SevenNet-l3i5+D3(BJ) (machine-learned potential) gives NbTaO5 (Pmm2) ((001)-plane biaxial strain: +2%, cell clamped out of plane) an energy relative to the unstrained structure of 12.51 meV atom⁻¹ and an average of the two in-plane principal stresses (tension taken as positive) of 7.269 GPa.
DFT (PBEsol) gives Zn6HgBeS8 (P3m1) a formation enthalpy of -0.73 eV per atom.
DFT (r2SCAN) gives ZrN (P6_3/mmc) (remark: doubtful) an avg. Fermi velocity vF of 4.736 10⁵ m/s.
DFT-LDA predicts that PdRb2Te2 (Immm) ((001) plane strained biaxially by +3%) has a volume of 33.7 Å³/atom.
r2SCAN+rVV10 predicts that VCl2 (C2/m) has a largest local spin magnetic moment μ_spin of 2.568 μB.
DFT (PBE) predicts that GaSr2SbO6 (Fm-3m) has an electron band mass of 0.20 m_e.
PBE0@PBE predicts that GaK3P2 (C2/c) has a calculated lowest direct band-gap energy E_dir of 2.774 eV.
DFT (r2SCAN) gives rutile MgF2 a lowest zone-center optical phonon frequency (negative if imaginary) of 84.40 cm-1, a mean electronic dielectric constant ε∞ of 1.952, a static refractive index n(0) averaged over directions of 1.397 and a birefringence (ne − no) of 0.013. In experiments on MgF2 (P42/mnm), the electronic permittivity is 1.9 (rutile), the refractive index is 1.38 (tetragonal, anisotropic) and the size of the birefringence is 0.012 (single crystal, at 589.3 nm).
DFT (PBEsol) gives VTaN2 (P4/mmm) (remark: not the ground state; doubtful) a formation enthalpy of -1.10 eV per atom.
DFT (r2SCAN) predicts that Ti3N2O3 (Cm) (-1% biaxial strain in the (010) plane) has an energy relative to the unstrained structure of 2.508 meV atom⁻¹ and an average of the two in-plane principal stresses (tension taken as positive) of -3.280 GPa.
r2SCAN+rVV10 gives NbWS4 (P-6m2) a DOS within ~0.2 eV of EF of 0.422 states/eV per atom.
LDA+U predicts that FeSbO4 (F222) ((100) plane strained biaxially by +2.4%) has a largest local spin magnetic moment μ_spin of 4.026 μB.
GFN1-xTB (tight binding) gives ordered Ga0.5Al0.5As0.5P0.5 (Pmm2) (under an applied pressure of 4.5 GPa) a volume of 20.9 Å³/atom.
DFT (PBEsol) gives Zn3LaSi2 (P6/mmm) (initial structure: P6/mmm) a DOS within ~0.4 eV of EF of 0.436 states/eV per atom.
PBE+D3(BJ) gives ringwoodite (Mg2SiO4) (strained +5.4% in shear between [001] and [110]) a hole effective mass mh* harmonically averaged over directions of 2.078 m_e, an energy relative to the unstrained structure of 10.82 meV atom⁻¹ and a shearing stress of 6.759 GPa.
DFT (PBE) gives ordered CdSe0.5Te0.5 (P2) (remark: doubtful: it includes the strain energy of another functional's geometry) a formation enthalpy of -0.48 eV per atom.
MACE-MPA-0 (machine-learned potential) predicts that AgNi2Sn (Pmm2) has a volume of 15.0 Å³/atom.
GFN1-xTB (tight binding) gives β-Si3N4 (initial structure: P63/m) a total energy with respect to the I-43d structure of -105.7 meV atom⁻¹.
DFT (PBEsol) predicts that ordered Al0.5In0.5CuO2 (P-3m1) ((0001) plane strained biaxially by -2.4%) has an a of 2.994 Å, a unit-cell edge length c of 11.72 Å, a D_calc of 6.078 g/cm3, an average nearest-neighbour interatomic distance of 1.899 Å, a longest Cu–X distance (X = first-shell neighbor) of 1.859 Å and an ε⊥ (normal to the (0001) plane) of 1.186 %.
DFT (PBE) gives rhombohedral BaTiO3 (R3m) (-2.4% uniaxial strain along [1-100]) an a of 5.668 Å, a unit-cell edge length c of 7.119 Å, a D_calc of 5.759 g/cm3, an average nearest-neighbour interatomic distance of 2.055 Å, a minimum distance from O to its nearest neighbors of 1.851 Å and a longest O–X distance (X = first-shell neighbor) of 1.947 Å. In experiments on unstrained BaTiO3 (P4mm), the density is 6 g/cm³ (300 K). In experiments on unstrained BaTiO3 (R3m), a = 5.656, c = 6.953 Å (diffraction).
DFT (PBEsol) predicts that CoPdB (Fmmm) has a DOS within ~0.2 eV of EF of 0.862 states/eV per atom, a degree of spin polarisation around EF of -45.97 % and a largest local spin magnetic moment μ_spin of 0.955 μB.
DFT (PBEsol) predicts that Ir3RhO8 (Cmmm) has a DOS within ~0.4 eV of EF of 0.479 states/eV per atom.
DFT (PBE) predicts that HgLa4SrSe8 (I-4) has a calculated lowest direct band-gap energy E_dir of 0.401 eV.
r2SCAN+D3(BJ) gives PF5 (I4/m) a lowest zone-center optical phonon frequency (negative if imaginary) of -402.7 cm-1, a mean electronic dielectric constant ε∞ of 1.935, a static refractive index n(0) averaged over directions of 1.391 and a birefringence (ne − no) of 0.071.
GLLB-SC gives BiTl3Se3 (R3m) an electron band mass of 0.51 m_e.
DFT (PBEsol) gives Pb3SnSSe2Te (Fmmm) a formation enthalpy of -0.46 eV per atom.
hybrid DFT (HSE06) predicts that SnCuTlN2 (P-4m2) has a calculated Eg of 0.00 eV.
DFT (PBE) predicts that ordered AlP0.5As0.5 (R3m) (under an applied pressure of 4 GPa) has a volume of 21.1 Å³/atom.
DFT (PBEsol) predicts that tetragonal TiPbO3 (P4mm) (remark: without LO-TO splitting) has a highest-frequency Γ mode without LO–TO splitting of 653 cm-1. When it is measured, the highest zone-centre phonon is 626.8 cm⁻¹ (tetragonal perovskite, ceramic, 300 K, unpolarised Raman).
RPBE gives SnNaP (P6_3mc) ((10-10)-plane biaxial strain: +3%, cell clamped out of plane) (remark: doubtful) an electron band mass of 0.28 m_e.
PBE0@PBE gives K2NiF4-type SnBa2O4 ((001) plane strained biaxially by -2.4%) a calculated lowest direct band-gap energy E_dir of 5.260 eV.
DFT (PBEsol) predicts that Zr2CuSe4 (Fd-3m) has a DOS within ~0.4 eV of EF of 0.377 states/eV per atom.